First-principles data

We ran r²SCAN on Y2CoVN4 (No. 14) (NM calculation) and found that its atomic volume is 11.4 Å3/atom.
We ran r²SCAN on Li4NbO5 (No. 1) and found that its atomic volume is 9.4 Å3/atom.
When Mn2AlC (No. 194) is calculated with r²SCAN, the atomic volume is 11.3 Å3/atom.
We ran r²SCAN on ScW (No. 129) and found that its atomic volume is 20.2 Å3/atom.
When Fe3Ge2Si (P6/mmm) is calculated with r²SCAN, the atomic volume is 14.1 Å3/atom.
When Cs2TlMnBr3Cl3 (No. 139) is calculated with r2SCAN+rVV10, the atomic volume is 32.2 Å3/atom.
We ran r2SCAN+U on Fe2O(PO4) (No. 109) and found that its atomic volume is 11.3 Å3/atom. As measured, Fe2O(PO4) (I41/amd) has a volume of 11.08 Å³/atom (293 K, diffraction).
We ran r2SCAN+rVV10 on Tl2OsCOBr2F3 (P21/c) and found that its atomic volume is 21.5 Å3/atom.
We ran r2SCAN+U on arsenic pentoxide (As2O5) (No. 15) and found that its atomic volume is 11.4 Å3/atom. As measured, As2O5 (P212121) has a volume of 12.07 Å³/atom (diffraction).
When Ga2B3 (No. 164) is calculated with r²SCAN, the atomic volume is 13.6 Å3/atom.
We ran r²SCAN on Co2Ga2Ge (P-3m1) and found that its atomic volume is 13.3 Å3/atom.
We ran r2SCAN+rVV10 on Cd4TeSe3 (R3m) and found that its atomic volume is 29.9 Å3/atom.
When Cu2VO5 (No. 14) is calculated with r²SCAN, the atomic volume is 10.9 Å3/atom.
When MgSc2HfSe6 (C2/m) (no spin) is calculated with r2SCAN+rVV10, the atomic volume is 23.9 Å3/atom.
We ran r2SCAN+rVV10 on La2VTe4 (Pbam) and found that its atomic volume is 32.3 Å3/atom.
When W3Ru3Cd (P-3m1) is calculated with r²SCAN, the atomic volume is 15.4 Å3/atom.
When Nb3Mo2C (No. 11) is calculated with r²SCAN, the atomic volume is 15.2 Å3/atom.
When Fe4Rh2O9 (P-3c1) is calculated with r²SCAN, the atomic volume is 10.2 Å3/atom.
When Mn3Fe8O16 (No. 40) is calculated with r2SCAN+U, the atomic volume is 11.0 Å3/atom.
We ran r²SCAN on LuSc2Co4Pd2In3 (No. 71) and found that its atomic volume is 16.5 Å3/atom.
We ran r2SCAN+rVV10 on VCr2CoAs3 (No. 12) and found that its atomic volume is 15.1 Å3/atom.
We ran r²SCAN on triiron aluminide (Fe3Al) (No. 221) and found that its atomic volume is 12.2 Å3/atom.
When SrAuSb (P63/mmc) is calculated with r2SCAN+rVV10, the atomic volume is 27.7 Å3/atom. In the lab, SrAuSb (P63/mmc) shows a volume of 27.40 Å³/atom (diffraction).
We ran r²SCAN on YCoHfN3 (No. 62) and found that its atomic volume is 11.4 Å3/atom.
We ran r2SCAN+rVV10 on Cd3SnP2S2 (No. 156) and found that its atomic volume is 26.0 Å3/atom.
When Ag2CuPO4 (Cc) is calculated with r2SCAN+rVV10, the atomic volume is 12.8 Å3/atom.
When LiFe5O4F8 (No. 65) is calculated with r2SCAN+U, the atomic volume is 10.8 Å3/atom.
When Au2RuMoO6 (No. 143) is calculated with r2SCAN+U, the atomic volume is 13.4 Å3/atom.
We ran r2SCAN+rVV10 on InGaGe2Te (No. 74) and found that its atomic volume is 27.9 Å3/atom.
We ran r2SCAN+U on NiTiGeO5 (No. 2) and found that its atomic volume is 10.1 Å3/atom.
When Hf4NbC4 (No. 87) is calculated with r²SCAN, the atomic volume is 13.6 Å3/atom.
When vanadium dioxide(M1) (No. 14) is calculated with r2SCAN+U, the atomic volume is 9.8 Å3/atom. Experiment gives it a volume of 9.79 Å³/atom (diffraction).